Calculated properties

compound; symmetry; system; theory; result; lab value
CaPb2Cl6; I4/mmm; -; r2SCAN+rVV10; volume 27.0 Å³ per atom; -
Mg3SnBr6Cl2; P-3m1; -; G0W0@r2SCAN; "calculated band gap by G0W0 to which the spectrum is moved 4.71 eV; calculated band gap by G0W0 4.71 eV"; -
Mg2NbRhH4; P4/mmm; -; DFT (PBEsol); volume 9.8 Å³ per atom; -
La3Si3Cl2; C2/m; -; r2SCAN+rVV10; volume 25.2 Å³ per atom; -
Li2CoO3; Fddd; -; r2SCAN+U; "density 4.22 g/cm³; energy above competing phases -9 meV/atom"; -
BeAl2S4; I-4; -; r2SCAN+rVV10; volume 18.9 Å³ per atom; -
Rb4LiBiSe; R3m; -; HSE06 hybrid DFT; volume 46.3 Å³ per atom; -
Rb3NbTe4; P-42_1c; -; HSE06 hybrid DFT; calculated band gap 1.82 eV; -
TaSbO4; Pna2_1; -; r2SCAN meta-GGA; static dielectric constant 67.0; -
alpha-ZrNI; -; -; evGW0; calculated band gap 2.97 eV; -
CoPtO2; P6_3/mmc; -; r2SCAN meta-GGA; magnetic moment 0.00 μB per atom; -
NaSb; P4/mmm; -; r2SCAN+rVV10; volume 25.2 Å³ per atom; NaSb (P21/c): volume 29.80 Å³/atom (diffraction)
KCa2ScO4; Cmmm; -; r2SCAN+rVV10; "density 3.50 g/cm³; energy above competing phases 29 meV/atom; cohesive energy 5.77 eV/atom"; -
elpasolite Cs2NaCeCl6; -; U: 5, valence: 3; r2SCAN+U, with Ce³⁺ and U = 5 eV; "position of the highest filled 4f level by r2SCAN+U -0.1 eV; position of the lowest empty 4f level by r2SCAN+U 5.9 eV"; -
Rh2As; Fm-3m; -; phonons alone in r2SCAN, at 300 K; mean free path of electrons at 300 K in r2SCAN 23.1 nm; -
PbI2; Pnma; -; r2SCAN+rVV10; volume 40.4 Å³ per atom; PbI2 (R-3m): volume 41.84 Å³/atom (diffraction)